Simulation summary

PbFCl-type YOCl, Y-site Sr, 1 in 8; LDA; ΔE_sub: 3.9 eV
trigonal InAl2P2As (space group P3m1), neutral In-on-As antisite defect, 54-atom cell; LDA; calculated widest gap in the density of states around E_F: 0.405 eV; calculated gap between the highest occupied and lowest unoccupied levels: 0.000 eV
β-HgS, (110)-oriented surface, 6.2 Å film; HSE06; calculated band gap: 1.8 eV; vs lab value: HgS (F-43m): optical gap 0.54 eV (film, absorption edge from transmission and reflection)
rhombohedral ordered Sn0.25Ge0.75 (space group R3m), (11-20)-oriented surface, 6.3 Å film, hydrogen-capped; LDA; CBM depth below vacuum: 3.2 eV
rhombohedral PbCdTe2 (space group R-3m), Cd-site Al, 25% Al; PBE; cell parameter a: 4.439 Å; cell length c: 22.05 Å; avg. dopant–NN distance (6 neighbors): 2.974 Å; atomic volume change ΔΩ/Ω_0: -1.801 %
monoclinic ZrTiGeSi3 (space group C2), (100)-oriented surface, 6.5 Å film; PBEsol; density of states within about 0.2 eV of the Fermi energy: 0.599 states/eV per atom
LiGaTe2, (11-20) thin film, about 11 Å thick (on the ordered crystal's own axes), with Se for the outermost Te; PBE; mean distance to the closest neighbouring atom: 2.534 Å; distance between the outermost atomic planes: 9.428 Å; minimum distance d_min from a substitution site to any atom in the rest of the slab: 2.299 Å
HfNi, (010) thin film, about 15 Å thick; PBEsol; work function φ: 4.0 eV
cubic V4Fe4Bi3As (space group P-43m); SevenNet-l3i5 (machine-learned potential); heat of formation: 0.1 eV per atom
rhombohedral PTaC2 (space group R3m); PBEsol; density of states within about 0.2 eV of the Fermi energy: 0.730 states/eV per atom; average electron speed at the Fermi level: 2.581 10⁵ m/s
monoclinic AgCu3Ni2Sn2 (space group Pm), neutral Ag-on-Sn antisite defect (site 1 of 2), 32-atom cell, from the pure elements; PET-OMat-S (machine-learned potential); E_f: 0.6 eV
Pt2GeSi (space group Pmn21); r2SCAN; heat of formation: -0.6 eV per atom
trigonal ordered Cd0.5Hg0.5S (space group P3m1), (11-20)-oriented surface, 8.4 Å film; PBE; calculated band gap: 1.3 eV
orthorhombic ordered Sn0.25Si0.25Ge0.5 (space group Pmn2_1), neutral missing Sn atom, 32-atom cell, from the pure elements; PBE (remark: doubtful: it includes the strain energy of another functional's geometry); E_f: 1.9 eV
galena (PbS), (110)-oriented surface, 4.2 Å film; HSE06; CBM depth below vacuum: 2.8 eV; vs lab value: PbS (Fm-3m): electron affinity 4.6 eV (300 K)
trigonal CaMg2Sb2 (space group P-3m1), (0001)-oriented surface, 22.4 Å film; PBE (remark: doubtful: it includes the strain energy of another functional's geometry); specific surface energy: 0.6 J/m2